Compound  Space group  System  Theory  Remark  Result  measured
Be2Hg4TeSe5  Cm  -4.5% biaxial strain in the (001) plane, other dimensions held  LDA  -  computed Eg^dir 0.200 eV  -
FeMnZn4  P4/mmm  -  LDA  -  DOS within ~0.2 eV of EF 0.545 states/eV per atom; spin polarization around the Fermi energy -0.11 %; maximum site-projected spin moment 2.203 μ_B  -
Mo2S8Zr  P-3m1  -  r2SCAN+D3(BJ)  -  computed band gap 0.71 eV  -
NaCl-type gallium telluride  -  shear strain of +2.25% between the [001] and [110] directions  r2SCAN  -  mean nearest-neighbour distance 2.930 angstrom; min. Ga–1NN distance 2.930 angstrom; d_max from Ga to its first coordination shell 2.930 angstrom  -
Al2CaLa  Fm-3m  -  PBEsol  doubtful: two programs disagree under PBEsol  EPC constant λ 0.733  -
HgPbS2  Cm  -  r2SCAN  -  average distance from the Pb site to its 4 nearest neighbors 2.867 angstrom  -
MnRhSb  F-43m  -  HSE03  -  volume 19.2 Å^3/atom  volume 19.34 Å³/atom (diffraction)
LaZrNi4Ga2  P-6m2  -  MACE-MPA-0 (machine-learned potential)  -  C44 39.40 GPa; VRH Poisson's ratio 0.312; longitudinal wave speed cL in a polycrystal 4.484 km/s; transverse acoustic velocity vT in polycrystalline form 2.342 km/s; elastic-constant Debye temperature TD 307.8 K  -
WAu5  R32  -  LDA  doubtful: the cells may be in different spin or electronic states, so their differences needn't come from the stated change  DOS within ~0.2 eV of EF 0.910 states/eV per atom  -
Ca8N4Se  F-43m  -  PET-OMat-S (machine-learned potential)  -  volume 23.3 Å^3/atom  -
NbWAl  Fmm2  -  PBEsol  -  electrical resistivity at 300 K 33.8 μΩ cm  -
Ru2Sc3Zn  P4/mmm  -  PET-OMat-S (machine-learned potential)  -  lowest Γ-point phonon frequency excluding acoustic modes (imaginary reported as negative) 90.50 cm^-1  -
HfSn3SSe7  P3m1  +2.4% biaxial strain in the (0001) plane  r2SCAN+D3(BJ)  -  lowest Γ-point phonon frequency excluding acoustic modes (imaginary reported as negative) 14.93 cm^-1  -
MgPd6W  P4/mmm  -  HSE06  -  DOS within ~0.2 eV of EF 0.206 states/eV per atom  -
CoRuW6  Pm-3  -  optPBE-vdW  -  DOS within ~0.2 eV of EF 1.208 states/eV per atom  -
Ti4AlC2Se  P-6m2  -  HSE06  -  DOS within ~0.2 eV of EF 0.174 states/eV per atom  -
ordered MgSe0.125S0.125Te0.75  Pm  -  HSE06  -  lattice parameter a 7.233 angstrom; length of lattice vector b 8.926 angstrom; lattice parameter c 7.723 angstrom; ρ 3.567 g/cm3; mean nearest-neighbour distance 2.627 angstrom; lattice angle β of the conventional cell 90.01 degrees  -
Au3SiSr2  R-3m  -  PET-OMat-S (machine-learned potential)  -  lowest Γ-point phonon frequency excluding acoustic modes (imaginary reported as negative) -27.42 cm^-1  -
La2GaTe  R-3m  -  r2SCAN  -  lattice parameter a 4.380 angstrom; lattice parameter c 23.84 angstrom; ρ 5.977 g/cm3; mean nearest-neighbour distance 3.189 angstrom  -
AuBaP  I41md  -  PBEsol  -  lowest Γ-point phonon frequency excluding acoustic modes (imaginary reported as negative) 55.81 cm^-1  -
Ni5SbSn  P4/mmm  -  HSE06  -  lowest Γ-point phonon frequency excluding acoustic modes (imaginary reported as negative) 108.1 cm^-1  -
AlTaO4  C2/c  -  AM05  -  computed band gap 3.23 eV  -
Br2ClLi3  Imm2  -  PET-OMAD-S (machine-learned potential)  -  volume 22.9 Å^3/atom  -
Al2BP3  I-4m2  shear strain of +2.25% between the [001] and [110] directions  PET-OMat-S (machine-learned potential)  -  isotropic average of the lattice thermal conductivity tensor at room temperature 42.72 W m-1 K-1; lattice thermal conductivity κ⊥ (normal to c) at room temperature 46.97 W m-1 K-1; average lattice thermal conductivity of the isotopically pure crystal at room temperature 43.06 W m-1 K-1  -
FrO2Sc  I-42d  -  r2SCAN  without LO-TO splitting  ω_max(Γ) 764 cm^-1  -
CaLaPt  Cmcm  -  HSE06  -  formation energy per atom -0.86 eV atom⁻¹  -
PdRuZr4  P4/mmm  -  PBEsol+DMFT  -  largest paramagnetic-state d-shell local moment at long times 0.077 μ_B; largest instantaneous d-shell moment m_inst 1.476 μ_B; quasiparticle mass renormalization 1.025  -
CoNiZn2  P4/mmm  -  HSE06  -  lowest Γ-point phonon frequency excluding acoustic modes (imaginary reported as negative) 147.8 cm^-1  -
Ag3CuTi2  P-6m2  ε_biax = -1.5% in the (11-20) plane  SevenNet-l3i5 (machine-learned potential)  -  lowest Γ-point phonon frequency excluding acoustic modes (imaginary reported as negative) -48.31 cm^-1  -
NbPt3  Pm-3m  -  HSE06  -  C44 63.11 GPa; VRH Poisson's ratio 0.390; longitudinal wave speed cL in a polycrystal 4.477 km/s; transverse acoustic velocity vT in polycrystalline form 1.900 km/s; elastic-constant Debye temperature TD 256.4 K  -
MoScV4  F-43m  -  RPA@r2SCAN  -  formation energy per atom 0.12 eV atom⁻¹  -
cobalt monoboride (CoB)  Pnma  shear strain of +4.5% between the [001] and [010] directions  r2SCAN  without LO-TO splitting  ω_max(Γ) 752 cm^-1  -